When MoPb2 in #180 is calculated with PBE (remark: doubtful: it includes the strain energy of another functional's geometry), the formation energy is 0.76 eV/atom. When YPtSn2 in #123 is calculated with PBE, the compression modulus is 86 GPa. We ran PBE on TiWNi2Si4 in #10 (P = 4 GPa) and found that its DOS near EF (about ±0.2 eV) is 0.462 states/eV per atom. We ran PBEsol on SnPbGe2 in #115 and found that its compression modulus is 47 GPa. When CaCdO2 in #123 is calculated with PBEsol, the a is 3.345 Å, the length of lattice vector c is 4.717 Å, the D_calc is 5.805 g cm⁻³ and the mean nearest-neighbour distance is 2.359 Å. We ran PBEsol on BaNCSCl in #11 (uniaxial strain ∥ [010]: -1.5%) and found that its total energy per atom referenced to zero strain is 0.489 meV atom⁻¹ and its σ_uniaxial (tensile > 0) is -0.463 GPa. When Tl2SrPbI6 in #12 (-4.5% (001) biaxial strain, out-of-plane dimension fixed) is calculated with r2SCAN, the mean nearest-neighbour distance is 3.231 Å, the min. I–1NN distance is 3.168 Å and the d_max from I to its first coordination shell is 3.522 Å. We ran PBE+D3 on Zn2GeSiN4 in #4 ([100] axis strained by -3%, remaining dimensions unchanged) and found that its theoretical Eg^dir is 2.671 eV. We ran PBE on CaI2 in Pnnm and found that its atomic volume is 42.6 Å³/atom. When TiW in Pm-3m (+1% biaxial strain in the (001) plane, other dimensions held) is calculated with PW91, the theoretical electronic band gap is 0.00 eV. We ran AM05 on VW3 in #65 and found that its DOS near EF (about ±0.2 eV) is 0.479 states/eV per atom and its mean magnitude of the group velocity on the Fermi surface is 6.135 10⁵ m/s. We ran LDA on Ru2AlNi in P2/m (at 5 GPa) and found that its DOS near EF (about ±0.2 eV) is 1.084 states/eV per atom and its mean magnitude of the group velocity on the Fermi surface is 2.874 10⁵ m/s. When AgZn in #123 (initial structure: P4/mmm) is calculated with PBE (remark: doubtful: it includes the strain energy of another functional's geometry), the formation energy is -0.03 eV/atom. Measurements on AgZn (β-brass (B2), Pm-3m) find a formation enthalpy of -6.27 kJ/mol (298 K). We ran GW (G0W0@PBE) on SiGe in #53 (-2% (001) biaxial strain) and found that its theoretical Eg^dir is 1.078 eV. We ran GLLB-SC on hexagonal K3Sb (remark: doubtful) and found that its mh* (harmonic average over directions) is 2.094 m_0. When K2LiSb in #63 is calculated with HSE06, the theoretical Eg^dir is 1.565 eV. We ran PET-OMat-S (machine-learned potential) on InGaAl2P4 in #8 (-3% (001) biaxial strain) and found that its atomic volume is 21.3 Å³/atom. We ran r2SCAN+rVV10 on WMo3S6Se2 in #6 (remark: doubtful: it includes the strain energy of another functional's geometry) and found that its formation energy is -0.95 eV/atom. When Ga3AlSb4 in #38 (uniaxial strain ∥ [010]: +1%) is calculated with PBE0@PBE, the theoretical Eg^dir is 1.601 eV. We ran r2SCAN on Li2ZrSO6 in R3 and found that its D_calc is 4.221 g cm⁻³, its mean nearest-neighbour distance is 1.770 Å, its a is 4.943 Å, its length of lattice vector c is 13.01 Å and its ⟨dNN⟩ (S site, 6-fold coordination) is 1.670 Å. We ran PBE+rVV10L on ZrRu3C in #221 (P = 6 GPa) and found that its softest optical mode frequency at q = 0 (negative if unstable) is 167.6 cm-1. When Mg2SnSiO6 in #146 is calculated with PBEsol (remark: without LO-TO splitting), the highest optical phonon frequency at Γ is 691 cm-1. When Sr2RuTaO6 in #123 (uniaxial strain ∥ [110]: +1.5%) is calculated with PBEsol, the atomic volume is 12.5 Å³/atom. When Ag5CuSn2 in #25 is calculated with PBEsol, the a is 4.712 Å, the lattice constant b is 5.822 Å, the length of lattice vector c is 5.099 Å, the D_calc is 9.974 g cm⁻³, the mean nearest-neighbour distance is 2.865 Å and the min. Ag–1NN distance is 2.835 Å. We ran LDA on Y3In5N8 in #35 (-1.2% (001) biaxial strain) and found that its a is 6.566 Å, its lattice constant b is 9.345 Å, its length of lattice vector c is 6.598 Å, its D_calc is 7.816 g cm⁻³, its mean nearest-neighbour distance is 2.300 Å and its min. N–1NN distance is 2.248 Å. When a freestanding sheet of GeBi2Te4 (-1% uniaxial strain along the shortest lattice vector) is calculated with SCAN (remark: doubtful), the valence band maximum below the vacuum level is 4.76 eV. We ran rigid-ion Morse (force field) on TiO2 in #154 and found that its compression modulus is 90 GPa. Experiment gives TiO2 (rutile, P42/mnm) a bulk modulus of 206 GPa. When rocksalt TiN in #225 is calculated with PBE, the elastic stiffness coefficient c44 is 165.8 GPa, the ν (Hill average) is 0.224, the longitudinal sound velocity vl (polycrystalline) is 9.917 km/s, the transverse elastic wave velocity in the polycrystal is 5.918 km/s and the θD^el is 917.2 K. When it is measured, the C44 is 163 GPa (cubic), the Poisson's ratio is 0.25, the longitudinal speed of sound is 9.4 km/s (Brillouin scattering), the transverse speed of sound is 5.72 km/s (Brillouin scattering) and the Debye temperature is 636 K (B1, calorimetric, computed per mole of metal atoms, not per mole of all atoms, low-temperature specific heat). When Fe4Co in #69 (-1% (001) biaxial strain) is calculated with PBEsol, the atomic volume is 10.8 Å³/atom. We ran PBE on a freestanding sheet of HfO2 and found that its E_vac − E_CBM is 2.98 eV. When CuAl2-type CrSb2 in I4/mcm (spins alternating (100) planes) is calculated with PBE, the D_calc is 8.167 g cm⁻³ and the mean nearest-neighbour distance is 2.826 Å. Experiment gives CrSb2 (loellingite, Pnnm) a density of 7.24 g/cm³. When AgNbO3 in #63 is calculated with PET-OMAD-S (machine-learned potential), the atomic volume is 11.9 Å³/atom. Experiment gives AgNbO3 (Pbcm) a volume of 12.15 Å³/atom (292 K, diffraction).